formula, space group, system, method, remark, result, lab value
Rb2AgIrF6, No. 225, -, DFT-LDA, -, cell volume per atom 16 Å³ per atom, -
elemental rhodium (Rh), No. 194, "biaxial ε∥ = +1%, (0001) plane", DFT (PBEsol), -, basal-plane ρe-ph at 300 K 8.171 μΩ·cm; c-axis ρe-ph at 300 K 7.503 μΩ·cm; electron-phonon coupling strength λ 0.426; electron mean free path λ (300 K) 5.692 nm, "unstrained Rh (Fm-3m): resistivity 4.5 μΩ cm (293 K, wrought metal), electron–phonon coupling constant 0.27 (empirical, from tunnelling, Tc and specific heat); unstrained Rh (fcc, Fm-3m): resistivity 4.51 μΩ cm (293 K)"
AISe (AgInSe2), No. 160, -, PBEsol+D3, -, DOS within ~0.2 eV of EF 0.181 states/eV per atom; average vF 2.841 10⁵ m/s, -
Ag2HgSiS4, I-42m, -, DFT (PBEsol), -, bulk elastic modulus 68 GPa, -
B2NP, R3m, -0.75% biaxial strain in the (0001) plane, DFT (PBEsol), -, DOS within ~0.2 eV of EF 0.036 states/eV per atom; elastic strain energy 1.604 meV atom⁻¹; direction-averaged in-plane stress σip (positive for tension) -3.871 GPa, -
MgZrIrIn, No. 216, uniaxial strain ∥ [110]: +3%, WC, -, computed lowest direct bandgap 1.218 eV, -
rock-salt tantalum(IV) carbide, -, "biaxial ε∥ = -0.5%, (110) plane", DFT (PBEsol), without LO-TO splitting, maximum zone-center phonon frequency (no LO-TO splitting) 579 cm⁻¹, -
strontium trisulfide (SrS3), No. 7, -, mTASK, doubtful, effective mass of electrons 0.97 m₀, -
CrB-type YCo, -, -, MACE-MPA-0 (machine-learned potential), -, cell volume per atom 20 Å³ per atom, -
NaMgAsO4, No. 82, -, HSE06 hybrid DFT, -, formation energy from the elements -2.0 eV/atom, -
indium orthoniobate (InNbO4), No. 13, -, DFT (PBEsol), -, modulus of rigidity (Hill average) 64.87 GPa; Young's modulus (Voigt–Reuss–Hill average) 173.2 GPa; isotropic Poisson ratio (VRH) 0.335; longitudinal wave speed cL in a polycrystal 6.468 km s⁻¹; isotropic aggregate VS 3.225 km s⁻¹; elastic Debye temperature θD 469.8 K, -
ZnGa3, No. 187, keeping the ZnAl3 lattice, DFT (PBEsol), -, in-plane ρ0 × λ (⊥ c) 5.139 10⁻¹⁶ Ω m²; ρλ along the c-axis 6.760 10⁻¹⁶ Ω m², -
BaMgTe2, R3m, -, PBEsol+D3(BJ), -, bulk elastic modulus 45 GPa, -
CoPt2Fe2, No. 107, -, DFT-LDA, -, net magnetization 1.6 Bohr magnetons per atom, -
monoclinic copper germanium sulphide, -, "biaxial ε∥ = -1.5%, (001) plane", r2SCAN meta-GGA, -, softest optical mode frequency at q = 0 (negative if unstable) 68.64 cm⁻¹, -
Ta2W2Ir, I4/mmm, -, DFT (PBEsol), -, cell volume per atom 16 Å³ per atom, -
Ge3Si3C2, No. 25, under 3 GPa pressure, SevenNet-0 (machine-learned potential), doubtful: it relaxed to a cell whose proportions differ from the given one's by over 8%; without LO-TO splitting, maximum zone-center phonon frequency (no LO-TO splitting) 714 cm⁻¹, -
MgHgS2, No. 156, -, DFT (PBEsol), doubtful, low-frequency dielectric constant 12, -
Li2RbPS4, No. 121, -, DFT (PBEsol), -, cell volume per atom 22 Å³ per atom, -
Mg3Zn2O5, R-3m, -, GW (G0W0 from r²SCAN), -, computed energy band gap 5.3 eV, -
4H-stannic sulfide, -, -, DD-PBE0, -, computed lowest direct bandgap 2.470 eV, "SnS2 (CdI2 type (C6), P-3m1): smallest direct gap 2.88 eV (direct transition, optical absorption)"
YAgTeSe, No. 35, -, r2SCAN meta-GGA, -, cell volume per atom 27 Å³ per atom, -
Ca6S5Se, No. 12, "-3% uniaxial deformation along [100], cell otherwise fixed", DFT-LDA, -, "elastic strain energy 7.928 meV atom⁻¹; uniaxial stress (+ tensile, − compressive) -3.909 GPa", -
K4IClBr2, No. 82, -, WC, -, effective mass of electrons 0.49 m₀, -
InSbV2O8, No. 3, -, HSE06 hybrid DFT, -, mean bond length between the In site and its 4 nearest neighbours 2.043 Å, -
WCu2, P6/mmm, on the lattice of TiCu2, HSE06 hybrid DFT, -, computed energy band gap 0.0 eV, -
ZrPt2S5Se, No. 8, -, SCAN+rVV10, -, cell volume per atom 22 Å³ per atom, -
YTi2Mn3, P4/mmm, on the lattice of YTi2Ru3, DFT-LDA, -, net magnetization 0.6 Bohr magnetons per atom, -
1T-hafnium(IV) sulfide, No. 164, "-4.5% uniaxial deformation along [11-20], cell otherwise fixed", GW (G0W0 from LDA), -, computed energy band gap 1.5 eV, "unstrained HfS2 (1T layered, P-3m1): band gap 2.0 eV"
PtCl3I, C2/m, -, rVV10, -, "a-axis length 11.13 Å; b-axis lattice constant 7.650 Å; cell length c 7.936 Å; mass per unit volume 5.577 g/cm^3; average nearest-neighbor distance 2.453 Å; ∠(a, c) of the conventional cell 131.0 degrees", -
Ti4AlAg3, No. 139, -, RPA@r²SCAN, -, mixing energy relative to TiAl and TiAg in the P4/mmm structure 1.364 meV atom⁻¹, -
CuO, P42/mmc, -0.8% uniaxial strain along [100], TM, -, "DOS within ~0.2 eV of EF 0.565 states/eV per atom; average vF 2.941 10⁵ m/s; elastic strain energy 0.572 meV atom⁻¹; uniaxial stress (+ tensile, − compressive) -1.231 GPa", -